- Y3Tl in Pm-3m, +0.75% biaxial strain in the (111) plane: OFR2 volume 28.1 Å³/atom
- C6H10Se6 in C2, at 6 GPa: r2SCAN+D3(BJ) volume 11.4 Å³/atom
- silver aluminum disulfide in R-3m: GGA-PBEsol volume 19.3 Å³/atom; vs expt.: AgAlS2 (P3m1): volume = 18.14 Å³/atom (diffraction)
- GeMnSe4 in C2/m: optPBE-vdW volume 22.8 Å³/atom
- Cs2LuScSe4 in R-3m: SevenNet-0 (machine-learned potential) volume 31.0 Å³/atom
- PtNi7 in P-6m2: SevenNet-0 (machine-learned potential) volume 11.5 Å³/atom
- Ba2AgAu4Sb3 in P-4m2, +2.25% uniaxial strain along [110]: r²SCAN volume 26.1 Å³/atom
- cobalt phosphoselenide in P2_1/c, -1.2% biaxial strain in the (100) plane: GGA-PBEsol volume 14.2 Å³/atom
- sulfuryl dichloride in Fdd2: vdW-DF2 volume 21.3 Å³/atom
- La2Pt3ZnSn4 in P-4m2, -1.5% biaxial strain in the (001) plane: r²SCAN volume 22.6 Å³/atom
- Fr3CuAg2Bi2 in P-1, P-1 order with 33% unlike pairs: GGA-PBEsol volume 37.5 Å³/atom
- caesium uranate in Cmmm, +3% uniaxial strain along [100]: PBEsol+U volume 26.5 Å³/atom
- silicon(IV) selenide in Ibam, -0.75% uniaxial strain along [100]: rev-vdW-DF2 (remark: doubtful: it relaxed to a cell whose proportions differ from the given one's by over 8%) volume 27.6 Å³/atom; vs expt.: unstrained SiSe2 (Ibam): volume = 28.25 Å³/atom (diffraction)
- Mn2FePd9 in P-3m1: GGA-PBEsol volume 14.2 Å³/atom
- Ba4AsSe3 in Pm-3m: PET-MAD-S 1.6 (machine-learned potential) volume 36.7 Å³/atom
- Ir8Ni in I4/mmm, +0.75% uniaxial strain along [100]: HSE06 volume 13.7 Å³/atom